{"compound": "ZnGeO3 ilmenite", "system": "-1.2% (0001) biaxial strain", "method": "r2SCAN meta-GGA", "static k value": 13.4}
{"compound": "CuCdAlSe3", "space_group": "#8", "method": "PET-MAD-S 1.6 (machine-learned potential)", "bulk modulus B [GPa]": 59}
{"compound": "SrTiO3", "space_group": "#11", "method": "DFT (PBEsol)", "V/N [Å³/atom]": 16.1, "observed": "SrTiO3 (Pm-3m): volume = 11.85 Å³/atom (diffraction)"}
{"compound": "Sc3AlC", "space_group": "#65", "system": "in the Sc3AlO lattice", "method": "r2SCAN meta-GGA", "electronic DOS in a window of about ±0.2 eV centered on the Fermi energy [states/eV per atom]": 0.571}
{"compound": "SnSiP2", "space_group": "I-42d", "method": "DFT (PBEsol)", "V/N [Å³/atom]": 20.7}
{"compound": "Hg2Zn4S3Se3", "space_group": "#156", "method": "DFT-LDA", "theoretical VBM–CBM gap [eV]": 0.48}
{"compound": "LaAuZn2Ga", "space_group": "#107", "method": "PBEsol+D3", "remark": "doubtful: it includes the strain energy of another functional's geometry", "E_form [eV atom⁻¹]": -0.55}
{"compound": "MgCdTe2", "space_group": "#160", "method": "HSE06 hybrid DFT", "theoretical minimum vertical band gap [eV]": 2.158}